DFT results

| Crystal | Symmetry | Case | Theory | Remark | Mean atomic volume [Å³/atom] | measured |
|---|---|---|---|---|---|---|
| BaRhO3 | #194 | - | DFT (r2SCAN) | - | 14.3 | - |
| HfTi2Si3 | #15 | - | DFT (r2SCAN) | - | 15.5 | - |
| TiZr5C6 | #12 | - | DFT (r2SCAN) | - | 12.6 | - |
| HfZr7C4O | #160 | - | MS-PBEl | - | 15.7 | - |
| Ti4PAsSb2 | #10 | - | PET-OMAD-S (machine-learned potential) | - | 18.3 | - |
| BaMnOsO6 | #162 | - | PET-OMat-S (machine-learned potential) | - | 15.3 | - |
| LaYSi2O7 | C2/c | C2 order with 33% unlike pairs | SevenNet-l3i5 (machine-learned potential) | - | 14.2 | - |
| Ta2Zn | #69 | - | SG4 | - | 16.6 | - |
| Mg2Si | #62 | - | DFT (r2SCAN) | - | 19.5 | Mg2Si (Fm-3m): volume 21.22 Å³/atom (diffraction) |
| Cu2Al3 | #139 | - | AM05 | - | 13.8 | - |
| UCo2Ni2Sn | #44 | - | PET-OMat-S (machine-learned potential) | - | 14.2 | - |
| Ba2SnAs2 | #71 | - | MACE-MPA-0 (machine-learned potential) | - | 31.5 | - |
| C23H11F5O2S2 | #2 | under 1.5 GPa | HSE06+D3(BJ) | doubtful: the cell isn't fully relaxed | 9.8 | C23H11F5O2S2 (P-1) at ambient pressure: volume 11.21 Å³/atom (293 K, diffraction) |
| Ru4Rh3Co | #6 | +0.8% isotropic strain within the (001) plane | DFT (PBEsol) | - | 13.2 | - |
| Ti2MnPt2CoAl2 | #5 | - | DFT (PBEsol) | not the ground state | 13.5 | - |
| UPb | #221 | - | rVV10 | - | 28.8 | UPb (I41/amd): volume 27.57 Å³/atom (diffraction) |